Simulation summary

rock-salt BaSe, under biaxial strain of -0.75% in the (001) plane | GW (G0W0 from LDA) | theoretical smallest direct gap: 3.074 eV [experimental value: unstrained BaSe (NaCl type, Fm-3m): smallest direct gap 3.66 eV (single crystal, 2 K, direct gap at X point)]
tetragonal SnSi$_{3}$ (P-4m2), under biaxial strain of +1.5% in the (001) plane | DFT (r2SCAN) | strain normal to the (001) plane: -1.175 %
tetragonal TiMo$_{3}$ (P4/mmm) | PET-MAD-S 1.6 (machine-learned potential) | bulk modulus: 160 GPa
W2RhAl5 (P4/mmm) | PET-OMat-S (machine-learned potential) | elastic constant C44: 71.64 GPa | Poisson's ratio (Hill average): 0.312 | longitudinal speed of sound in a polycrystal: 5.474 km/s | transverse speed of sound in a polycrystal: 2.861 km/s | elastic Debye temperature: 385.2 K
chalcopyrite LiGaTe2 (I-42d), at 2 GPa | HSE06@PBE | theoretical smallest direct gap: 2.749 eV [experimental value: LiGaTe2 (chalcopyrite, I-42d) at ambient pressure: band gap 2.41 eV (single crystal, 298 K)]
rock-salt RbI (Fm-3m), at 4 GPa | DFT-PBEsol | volume: 39.4 Å³ per atom [experimental value: RbI (Fm-3m) at ambient pressure: volume 49.21 Å³/atom (diffraction)]
cubic MoAl$_{3}$ (Pm-3m) | SevenNet-0 (machine-learned potential) (remark: without LO-TO splitting) | highest zone-center phonon frequency: 199 cm⁻¹
D022 TiAl3 (I4/mmm), at 3 GPa | DFT-PBEsol | volume: 15.2 Å³ per atom
C15 ZrZn$_{2}$, -3% uniaxial deformation along [001] | DFT (r2SCAN) (remark: doubtful: the k-mesh, or the interpolation on it, may be too coarse) | electron-phonon coupling constant λ: 0.952
cristobalite-type BAsO4 (I-4), +1.5% biaxial strain in the (001) plane | hybrid DFT (HSE06) | theoretical smallest direct gap: 7.122 eV
rhombohedral TiMoGe (R3m) | MACE-MPA-0 (machine-learned potential) (remark: doubtful: it relaxed to a cell whose proportions differ from the given one's by over 8%) | lowest optical phonon at the zone centre (negative if imaginary): -40.78 cm⁻¹
TiAl2 (I4/mmm) | r2SCAN+SOC | volume: 16.0 Å³ per atom [experimental value: TiAl2 (Cmmm): volume 16.09 Å³/atom (diffraction)]
hexagonal close-packed Lu, at 0.5 GPa | DFT-PBEsol | elastic constant C13: 25.12 GPa | elastic constant C33: 105.0 GPa | elastic constant C44: 35.09 GPa | Poisson's ratio (Hill average): 0.219 | longitudinal speed of sound in a polycrystal: 3.080 km/s | transverse speed of sound in a polycrystal: 1.847 km/s [experimental value: Lu (P63/mmc) at ambient pressure: C33 80.9 GPa (single crystal), C44 26.8 GPa (single crystal), Poisson's ratio 0.261 (polycrystal, 295 K), longitudinal speed of sound 2.765 km/s (293 K), transverse speed of sound 1.574 km/s (293 K); Lu (hcp, P63/mmc) at ambient pressure: C13 28.3 GPa (single crystal, 77.2 K)]
antifluorite Mg$_{2}$Ge (Fm-3m) | DFT (LDA) | volume: 21.3 Å³ per atom
AuCu3-type ScIn$_{3}$ (Pm-3m) | DFT-PBEsol | density of states within about 0.2 eV of the Fermi level: 0.491 states/eV per atom | shear modulus (Hill average): 26.85 GPa | Young's modulus (Hill average): 70.86 GPa | elastic constant C11: 102.4 GPa | elastic constant C12: 46.88 GPa | elastic constant C44: 26.28 GPa
xenotime-type ScPO$_{4}$ | PET-OMAD-S (machine-learned potential) (remark: without LO-TO splitting) | highest zone-center phonon frequency: 1052 cm⁻¹
beta-CuI (P6$_{3}$mc) | DFT-PBEsol | volume: 26.2 Å³ per atom [experimental value: volume 28.51 Å³/atom (diffraction)]
Pd3Rh (Pm-3m) | DFT-PBEsol | longitudinal speed of sound in a polycrystal: 5.214 km/s | transverse speed of sound in a polycrystal: 2.539 km/s | elastic Debye temperature: 349.8 K
hexagonal KNbS$_{2}$ (P6$_{3}$/mmc) | PET-OMAD-S (machine-learned potential) | shear modulus (Hill average): 40.29 GPa | Young's modulus (Hill average): 102.5 GPa | elastic constant C11: 121.6 GPa | elastic constant C12: 60.73 GPa | elastic constant C13: 37.08 GPa | elastic constant C33: 160.2 GPa
B1 KI | DFT-PBEsol | longitudinal speed of sound in a polycrystal: 2.520 km/s | transverse speed of sound in a polycrystal: 1.380 km/s | elastic Debye temperature: 130.6 K [experimental value: longitudinal speed of sound 2.496 km/s (NaCl structure, polycrystal, derived from elastic constants and density, VRH average), transverse speed of sound 1.371 km/s (NaCl structure, polycrystal, derived from elastic constants and density, VRH average), Debye temperature 131 K (single crystal)]
trigonal ScAlP$_{2}$ (P3m1) | DFT-PBEsol | mean electron effective mass: 0.74 electron masses
InP, uniaxial strain ∥ [001]: +1.5%, transverse dimensions constant | LDA (VWN) | theoretical smallest direct gap: 0.324 eV [experimental value: unstrained InP (F-43m): band gap 1.29 eV (298 K)]
tetragonal In$_{2}$BAs$_{2}$Sb (I-4m2) | DFT (r2SCAN) | density of states within about 0.2 eV of the Fermi level: 0.174 states/eV per atom
cubic Li$_{3}$AgBr$_{4}$ (Pm-3m) | DFT-PBEsol | mean electron effective mass: 0.25 electron masses
monoclinic Ca$_{6}$AsP$_{2}$I$_{3}$ (C2/m) | TASK (remark: doubtful) | mean electron effective mass: 0.46 electron masses
orthorhombic ZrTaSi (Ima2) | DFT-PBEsol | bulk modulus: 176 GPa
ZnO, uniaxial strain ∥ [0001]: +2.25%, transverse dimensions constant | Tersoff (force field) | energy relative to the unstrained cell: 4.043 meV/atom | uniaxial stress, positive in tension: 4.860 GPa
monoclinic AgCuAl$_{2}$ (P2/m) | EAM (force field) (remark: doubtful: it relaxed to a cell whose proportions differ from the given one's by over 8%; without LO-TO splitting) | highest zone-center phonon frequency: 314 cm⁻¹
zinc-blende GaAs (F-43m) | SCAN | theoretical band gap: 0.75 eV [experimental value: band gap 1.5 eV (zincblende)]
cubic BN (F-43m) | PW91 | hole mass (harmonic mean over directions): 0.524 m_e
Cd4Se3S (Cm) | DFT-PBE (remark: doubtful: it includes the strain energy of another functional's geometry) | energy of mixing from CdSe and CdS in the P63mc structure: 5.032 meV/atom
fluorite-type SrCl$_{2}$ (Fm-3m), (001)-plane biaxial strain: +3%, cell clamped out of plane | PET-OMat-S (machine-learned potential) (remark: without LO-TO splitting) | highest zone-center phonon frequency: 165 cm⁻¹